Simulation summary

1. LuAg2GaO4 (P-1), P-1 order: r²SCAN (remark: doubtful: it includes the strain energy of another functional's geometry) energy relative to the C2/m ordering -13.29 meV/atom
2. PbO, sheet: LDA (remark: doubtful: the cell isn't fully relaxed) ionization potential 5.04 eV
3. Ti$_{3}$Hf$_{2}$B$_{2}$C$_{3}$ (Cm): r²SCAN (remark: doubtful: it includes the strain energy of another functional's geometry) formation energy from the elements -0.77 eV atom⁻¹
4. AgZnNiPd (Cm): LDA electronic DOS in a window of about ±0.2 eV centered on the Fermi energy 0.627 states/eV per atom, avg. Fermi velocity v$_{F}$ 4.302 10⁵ m/s
5. TaTiSi$_{2}$ (Pmm2): PET-OMat-S (machine-learned potential) polycrystalline shear modulus in the Voigt-Reuss-Hill approximation 47.56 GPa, VRH Young's modulus 126.4 GPa, polycrystalline Poisson's ratio ν (Hill average) 0.329, longitudinal sound velocity v$_{l}$ (polycrystalline) 4.934 km s⁻¹, polycrystalline transverse sound velocity 2.490 km s⁻¹, θ$_{D}$ from elastic constants 333.9 K
6. Ru$_{3}$Mo$_{2}$ (P$\bar{3}$m1): r²SCAN cell length a 2.730 Å, c-axis lattice parameter 22.47 Å, calculated density 11.34 g cm⁻³, average nearest-neighbor distance ⟨d$_{NN}$⟩ 2.672 Å
7. cubic CsSnBr3 (Pm-3m), -2% uniaxial strain along [110]: PBE softest optical mode frequency at q = 0 (negative if unstable) -34.17 1/cm
8. RuZrBa$_{2}$O$_{6}$ (Fm$\bar{3}$m): PBEsol mean atomic volume 13.5 Å³ per atom
9. Sn$_{3}$Ge$_{3}$N$_{8}$ (R3): PBE cell length a 10.19 Å, c-axis lattice parameter 6.314 Å, calculated density 6.023 g cm⁻³, average nearest-neighbor distance ⟨d$_{NN}$⟩ 1.911 Å
10. PtCoFe$_{2}$ (P2/m): PBE calculated energy gap 0.00 eV
11. TiHfSr$_{2}$O$_{6}$ (Amm2), -4.5% uniaxial deformation along [010]: PBEsol mean atomic volume 12.7 Å³ per atom
12. Fe2CoCu (Pmmm): PET-OMat-S (machine-learned potential) formation energy from the elements 0.08 eV atom⁻¹
13. YInAlN3 (Imm2): PET-OMAD-S (machine-learned potential) mean atomic volume 11.8 Å³ per atom
14. tantalum disulphide (TaS$_{2}$) (R$\bar{3}$m): PBE+D3(BJ) mean atomic volume 19.0 Å³ per atom [lab value: TaS2 (Fmm2): volume = 35.06 Å³/atom (diffraction)]
15. niobium(IV) sulfide (NbS$_{2}$), freestanding sheet: PBE vacuum work function 5.34 eV
16. marshite (copper monoiodide), biaxially strained by -1.5% in the (111) plane: GFN1-xTB (tight binding) electron effective mass 0.16 m_0 [lab value: unstrained CuI (F-43m): electron mass = 0.33 m_e]
17. V$_{2}$Co$_{3}$Si$_{4}$ (P$\bar{3}$m1): PBE (remark: doubtful: it includes the strain energy of another functional's geometry) formation energy from the elements -0.29 eV atom⁻¹
18. GeSiN2O (Cm), -2.25% biaxial strain in the (001) plane, other dimensions held: PBE mean in-plane stress σ$_{∥}$ (positive = tensile) -6.330 GPa
19. Pd$_{2}$GeSi (P2$_{1}$/m): PET-OMat-S (machine-learned potential) K$_{0}$ 133 GPa
20. Cr2OSeI2 (Pmm2): rev-vdW-DF2 formation energy from the elements -0.71 eV atom⁻¹
21. wurtzite MgSe (P63mc): PBEsol second-order elastic constant C$_{33}$ 68.28 GPa, second-order elastic constant C$_{44}$ 13.75 GPa, polycrystalline Poisson's ratio ν (Hill average) 0.363, longitudinal sound velocity v$_{l}$ (polycrystalline) 4.530 km s⁻¹, polycrystalline transverse sound velocity 2.103 km s⁻¹, θ$_{D}$ from elastic constants 237.5 K
22. MoV3O8 (C2/m), -0.75% biaxial strain in the (001) plane: r²SCAN cell length a 9.150 Å, unit cell dimension b 5.725 Å, c-axis lattice parameter 4.645 Å, calculated density 5.143 g cm⁻³, average nearest-neighbor distance ⟨d$_{NN}$⟩ 1.931 Å, minimum first-shell coordination distance d$_{min}$ of V 1.929 Å
23. MgSr$_{2}$BaGe$_{2}$O$_{8}$ (P$\bar{3}$m1), biaxially strained by -1.5% in the (0001) plane: r2SCANh calculated energy gap 5.40 eV
24. AlB$_{3}$As$_{4}$ (Amm2): rVV10 mean atomic volume 20.9 Å³ per atom
25. cubic perovskite lanthanum aluminium oxide, -4.5% uniaxial deformation along [111]: HSE06 calculated energy gap 4.74 eV [lab value: unstrained LaAlO3 (perovskite, R-3c): band gap = 5.6 eV]
26. titanium(IV) oxide (TiO$_{2}$) (Fd$\bar{3}$m), biaxially strained by +1.5% in the (001) plane: PBE+U calculated direct band gap 3.392 eV [lab value: unstrained TiO2 (anatase, I41/amd): smallest direct gap = 3.98 eV (experiment quoted from earlier work)]
27. zirconium(IV) molybdate (ZrMo$_{2}$O$_{8}$), freestanding sheet, strained +1% along both in-plane axes: CHGNet 0.3.0+D3(BJ) (machine-learned potential) elastic strain energy 0.911 meV/atom, average in-plane stress (tensile positive) 0.543 N/m
28. low-cristobalite aluminium orthophosphate: PBE0@PBE calculated direct band gap 8.140 eV
29. Ni2GaAs (Pmc21), +1% biaxial strain in the (001) plane: PBEsol cell length a 3.555 Å, unit cell dimension b 5.737 Å, c-axis lattice parameter 5.231 Å, calculated density 8.156 g cm⁻³, average nearest-neighbor distance ⟨d$_{NN}$⟩ 2.334 Å, minimum first-shell coordination distance d$_{min}$ of Ga 2.368 Å
30. AgSbS2 (Pmmm), +2.4% biaxial strain in the (001) plane: r2SCAN+D4 electronic DOS in a window of about ±0.2 eV centered on the Fermi energy 0.553 states/eV per atom, avg. Fermi velocity v$_{F}$ 5.161 10⁵ m/s
31. bcc Fe (Im-3m): RPBE K$_{0}$ 171 GPa [lab value: bulk modulus = 167 GPa (298 K)]
32. WO2F2 (Pmc21), +2% biaxial strain in the (100) plane: rev-vdW-DF2 (remark: doubtful) directional harmonic mean hole mass ⟨1/m$_{h}$*⟩⁻¹ 1.905 m_0